{"compound": "NaVO2", "space_group": "R-3m", "method": "r2SCAN+U", "volume [A^3/atom]": 10.4}
{"compound": "AlOCl", "space_group": "Pmmn", "method": "vdW-DF-cx", "volume [A^3/atom]": 15.2, "lab value": "volume = 16.71 Å³/atom (diffraction)"}
{"compound": "Os3VZr2", "space_group": "No. 194", "method": "DFT (PBE)", "volume [A^3/atom]": 16.8}
{"compound": "FeLiO4Ti", "space_group": "No. 74", "method": "r2SCAN meta-GGA", "volume [A^3/atom]": 10.5}
{"compound": "AlCdCl4", "space_group": "No. 148", "method": "r2SCAN+D4", "volume [A^3/atom]": 27.6}
{"compound": "PbTeO3", "space_group": "P41", "method": "r2SCAN meta-GGA", "volume [A^3/atom]": 17.3, "lab value": "PbTeO3 (C2/c): volume = 17.79 Å³/atom (diffraction)"}
{"compound": "K2NaAlH6", "space_group": "Fm-3m", "method": "DFT (PBE)", "volume [A^3/atom]": 13.4}
{"compound": "F4La2O", "space_group": "No. 9", "method": "r2SCAN meta-GGA", "volume [A^3/atom]": 13.9}
{"compound": "B2F7K", "space_group": "No. 29", "method": "r2SCAN meta-GGA", "volume [A^3/atom]": 13.5}
{"compound": "AlPt4Si", "space_group": "No. 11", "method": "r2SCAN meta-GGA", "volume [A^3/atom]": 14.6}
{"compound": "AuNZr3", "space_group": "No. 221", "method": "r2SCAN meta-GGA", "volume [A^3/atom]": 17.6}
{"compound": "CsF4Ti", "space_group": "No. 51", "method": "r2SCAN+rVV10", "volume [A^3/atom]": 16.9, "lab value": "CsF4Ti (P4/nmm): volume = 16.91 Å³/atom (diffraction)"}
{"compound": "InLiRh", "space_group": "No. 194", "method": "r2SCAN meta-GGA", "volume [A^3/atom]": 15.0}
{"compound": "LiMg2Sn", "space_group": "No. 216", "method": "r2SCAN meta-GGA", "volume [A^3/atom]": 21.0}
{"compound": "RbMgH3", "space_group": "Pm-3m", "method": "r2SCAN meta-GGA", "volume [A^3/atom]": 13.8}
{"compound": "Cs4I3Cl", "space_group": "P4/mmm", "method": "r2SCAN+rVV10", "volume [A^3/atom]": 43.4}
{"compound": "Br3Mn", "space_group": "No. 167", "method": "r2SCAN+rVV10", "volume [A^3/atom]": 25.5}
{"compound": "Br6CaCs2Hg", "space_group": "No. 225", "method": "r2SCAN+rVV10", "volume [A^3/atom]": 35.3}
{"compound": "Ir13Nb5Pd2", "space_group": "No. 139", "method": "r2SCAN meta-GGA", "volume [A^3/atom]": 14.9}
{"compound": "CuFe2LiS4", "space_group": "No. 31", "method": "r2SCAN meta-GGA", "volume [A^3/atom]": 18.8}
{"compound": "BrCl2Rb", "space_group": "No. 180", "method": "r2SCAN meta-GGA", "volume [A^3/atom]": 61.5}
{"compound": "IrLuSi", "space_group": "No. 62", "method": "r2SCAN meta-GGA", "volume [A^3/atom]": 17.0, "lab value": "volume = 16.97 Å³/atom (diffraction)"}
{"compound": "Cs2NaYH6", "space_group": "Fm-3m", "method": "DFT (PBE)", "volume [A^3/atom]": 20.2}
{"compound": "B2RuV2", "space_group": "No. 127", "method": "r2SCAN meta-GGA", "volume [A^3/atom]": 9.9}